## silica (C2), +1.5% [100] uniaxial strain
Tersoff (force field) results
mean atomic volume: 18.8 Å³/atom
lab value: unstrained SiO2 (P3121): volume 12.56 Å³/atom (diffraction)

## AcLaTl2Se2S2 (P2/m)
MACE-MPA-0 (machine-learned potential) results
mean atomic volume: 32.5 Å³/atom